Compound  Symmetry  System  experiment  Theory  Remark  Maximum zone-center phonon frequency (no LO-TO splitting) [cm⁻¹]
intermetallic MoAg  Cmmm, #65  +1.5% [010]/[100] shear strain  -  PET-MAD-S 1.6 (machine-learned potential)  without LO-TO splitting  183
hexagonal GaN  -  under biaxial strain of +3% in the (0001) plane  unstrained GaN (P63mc): highest zone-centre phonon = 692 cm⁻¹ (300 K, inelastic x-ray scattering)  GGA-PBE  without LO-TO splitting  633
spinel ZnCr2S4  Fd-3m, #227  -1% [001] uniaxial strain  -  GGA-PBE  without LO-TO splitting  368
intermetallic AuAg7InPb  Pm, #6  -  -  MACE-MPA-0 (machine-learned potential)  without LO-TO splitting  146
In2GaPSb2  I-4m2, #119  uniaxially strained by +2% along [001], zero transverse strain  -  r²SCAN  without LO-TO splitting  283
intermetallic Li2MgPb  Fm-3m, #225  -  -  PET-MAD-S 1.6 (machine-learned potential)  without LO-TO splitting  325
intermetallic Ru2PtNi  Cmmm, #65  -  -  PET-OMat-S (machine-learned potential)  without LO-TO splitting  231
CoFe2Ni  P4/mmm  -  -  EAM (force field)  without LO-TO splitting  301
CdCl2 (cadmium chloride)  -  freestanding sheet, in-plane ε_xx = ε_yy = +1.6%  -  GGA-PBE  without LO-TO splitting  219
intermetallic Al2Rh  P4/mmm, #123  +6.75% [100]/[001] shear strain  -  PET-OMat-S (machine-learned potential)  without LO-TO splitting  382
CdTiCl6  -  sheet, +0.8% biaxial strain in its plane  -  PET-OMat-S (machine-learned potential)  without LO-TO splitting  346
B3AlN4  P3m1, #156  -  -  GGA-PBEsol  without LO-TO splitting  1204
Mg2SiO4  P-3m1, #164  under biaxial strain of +1.5% in the (10-10) plane  unstrained Mg2SiO4 (spinel, Fd-3m): highest zone-centre phonon = 837 cm⁻¹ (powder, micro-Raman)  GGA-PBEsol  without LO-TO splitting  932
delafossite AgInO2  -  -  highest zone-centre phonon = 614 cm⁻¹ (3-layer polytype, powder, Raman)  GGA-PBEsol  without LO-TO splitting  600
HgTe (mercury telluride)  F-43m, #216  +1.6% [001] uniaxial strain  HgTe (zinc blende, F-43m): highest zone-centre phonon = 116 cm⁻¹ (film, 1.5 K, resonant Raman scattering)  GGA-PBEsol  without LO-TO splitting  110
MgAl3B8 (magnesium aluminum boride)  Pmmm, #47  -  -  PET-MAD-S 1.6 (machine-learned potential)  without LO-TO splitting  886
ordered Sn0.5Ge0.5Se2  P-3m1, #164  -  -  rVV10  without LO-TO splitting  244
Ca2SnZrO6  Fm-3m  -  -  GGA-PBEsol  without LO-TO splitting  864
ordered Mg0.5Hg0.5S  R3m, #160  under biaxial strain of -1.5% in the (0001) plane  -  GGA-PBEsol  without LO-TO splitting  340
HfPtS2Se2  Imm2, #44  -  -  GGA-PBE  without LO-TO splitting  334
MgCdS2  R3m  -  -  GGA-PBEsol  without LO-TO splitting  335
Ba2Ag2CTe  P-6m2  -  -  revPBE+D3(BJ)  without LO-TO splitting  210
intermetallic KSrAu2Al2  Cm, #8  -  -  PET-OMat-S (machine-learned potential)  without LO-TO splitting  253
TaP (tantalum phosphide)  I41md, #109  -  highest zone-centre phonon = 410.9 cm⁻¹ (non-centrosymmetric body-centred tetragonal (NbAs type), single crystal, 300 K, polarized micro-Raman)  GGA-PBEsol  without LO-TO splitting  410